{"compound": "NiAs-type MoN", "method": "optB86b-vdW", "V/N [Å³ per atom]": 10, "experimental value": "MoN (P63mc): volume 10.01 Å³/atom (diffraction)"}
{"compound": "monoclinic ZrCl4", "space_group": "P2/c", "method": "PET-MAD-S 1.6+D3(BJ) (machine-learned potential)", "V/N [Å³ per atom]": 27, "experimental value": "volume 27.82 Å³/atom (diffraction)"}
{"compound": "monoclinic Ga5PAs2Sb2", "space_group": "Cm", "method": "LDA", "V/N [Å³ per atom]": 24}
{"compound": "orthorhombic ZrTi2Si2Ge", "space_group": "Cmmm", "system": "at a pressure of 5 GPa", "method": "PBE", "V/N [Å³ per atom]": 16}
{"compound": "tetragonal TlSbGe2N4", "space_group": "I-4", "method": "PBEsol", "V/N [Å³ per atom]": 15}
{"compound": "tetragonal CsRbClI", "space_group": "P4mm", "method": "PBEsol", "V/N [Å³ per atom]": 47}
{"compound": "monoclinic LiCO2", "space_group": "P21/c", "method": "PBEsol", "V/N [Å³ per atom]": 9}
{"compound": "monoclinic ZnN4H8Br2", "space_group": "C2/m", "system": "biaxially strained by +2% in the (001) plane", "method": "PBEsol", "V/N [Å³ per atom]": 10}
{"compound": "orthorhombic MgZnO2", "space_group": "Pmn21", "method": "r2SCAN+rVV10", "V/N [Å³ per atom]": 12}
{"compound": "Pb2SnTiO6", "space_group": "P4/mmm", "method": "PBEsol", "V/N [Å³ per atom]": 13}
{"compound": "cubic Y2FeAlO6", "space_group": "Fm-3m", "system": "at a pressure of 20 GPa", "method": "MACE-MPA-0 (machine-learned potential)", "V/N [Å³ per atom]": 10}
{"compound": "tetragonal ScPb2NbO6", "space_group": "P4/mmm", "method": "PBEsol", "V/N [Å³ per atom]": 13}
{"compound": "monoclinic W3GeSi5", "space_group": "Cm", "method": "PET-OMat-S (machine-learned potential)", "V/N [Å³ per atom]": 14}
{"compound": "tetragonal BaSrTi2O6", "space_group": "P4/mmm", "method": "WC", "V/N [Å³ per atom]": 12}
{"compound": "Pb2TeSe5", "space_group": "C2/c", "method": "PBEsol", "V/N [Å³ per atom]": 28}
{"compound": "hcp Zr", "method": "PBEsol", "V/N [Å³ per atom]": 22, "experimental value": "volume 23.28 Å³/atom (diffraction)"}
{"compound": "orthorhombic V3Mn", "space_group": "Cmmm", "system": "uniaxially strained by +1.2% along [001]", "method": "PET-OMAD-S (machine-learned potential)", "V/N [Å³ per atom]": 12}
{"compound": "tetragonal BaCaHf2O6", "space_group": "P4/mmm", "method": "CHGNet 0.3.0 (machine-learned potential)", "V/N [Å³ per atom]": 14}
{"compound": "Ag5CuSn2", "space_group": "Pm", "system": "-1.5% uniaxial strain along [001]", "method": "PET-MAD-S 1.6 (machine-learned potential)", "V/N [Å³ per atom]": 18}
{"compound": "cubic In2O", "space_group": "Pn-3m", "method": "WC", "V/N [Å³ per atom]": 22}
{"compound": "GaAs", "system": "uniaxially strained by -0.8% along [110]", "method": "PBE", "V/N [Å³ per atom]": 24, "experimental value": "unstrained GaAs (F-43m): volume 22.59 Å³/atom (diffraction)"}
{"compound": "monoclinic ZrPtSe4", "space_group": "P2/m", "method": "optB88-vdW", "V/N [Å³ per atom]": 24}
{"compound": "Heusler TiAlRu2", "method": "PBE", "V/N [Å³ per atom]": 14}
{"compound": "CuSbI4", "space_group": "P2/m", "method": "PBEsol+D3", "V/N [Å³ per atom]": 33}